Simulation summary

hP16-tungsten triboride (P6$_{3}$/mmc) by PBE -> volume 9.2 Å³/atom
AlI3 (P21/c) by r2SCAN+D4 -> volume 42.5 Å³/atom; vs lab value: volume = 41.17 Å³/atom (diffraction)
BaB$_{2}$O$_{3}$F$_{2}$ (P321) by r²SCAN -> volume 10.8 Å³/atom
As$_{2}$Te (P$\bar{3}$m1) by r2SCAN+rVV10 -> volume 25.8 Å³/atom
LaCuBi2 (P4/nmm) by r²SCAN -> volume 26.9 Å³/atom
Ba2Ag2FeO2Se2 (I4/mmm) by PBEsol -> volume 19.4 Å³/atom
chromium silicon tritelluride (CrSiTe$_{3}$) (R$\bar{3}$) by r²SCAN -> volume 29.4 Å³/atom
IrTeBr (P3m1) by r2SCAN+rVV10 -> volume 25.6 Å³/atom